Calculated properties

| Formula | Space group | System | Method | Result | measured |
|---|---|---|---|---|---|
| BaB2H2 | P-3m1, no. 164 | - | MACE-MPA-0 (machine-learned potential) | energy of formation 0.09 eV per atom | - |
| Al2InN3 | P-3m1, no. 164 | - | PBEsol | mean electron mass 0.36 electron masses | - |
| lonsdaleite silicon | - | under uniaxial strain of +2.4% in the [11-20] direction | PBEsol | volume 20.3 Å³ per atom | unstrained Si (Fd-3m): volume = 20.02 Å³/atom (298 K, diffraction) |
| La3YN | Pm-3m, no. 221 | - | r²SCAN | energy of formation -0.56 eV per atom | - |
| LuAuGe | P6_3mc, no. 186 | - | PBEsol | lattice constant a 4.381 Å; lattice constant c 7.023 Å; density 12.65 g/cm³; mean distance to the nearest neighbour 2.706 Å; shortest distance from Au to its first shell of neighbours 2.609 Å; longest distance from Au to its first shell of neighbours 2.900 Å | a = 4.377, c = 7.117 Å (single crystal, 295 K, single-crystal X-ray diffraction) |
| cubic boron arsenide | - | - | PBE+D3(BJ) | mean electron mass 0.30 electron masses | - |
| B1 rubidium fluoride | - | under 3 GPa pressure | LDA | computed band gap 5.92 eV | RbF (Fm-3m) at ambient pressure: band gap = 10.4 eV |
| B2 PdCu | Pm-3m, no. 221 | biaxially strained by -2.4% in the (001) plane | SevenNet-0 (machine-learned potential) | lowest optical phonon at the zone centre (negative if imaginary) 189.0 cm⁻¹ | - |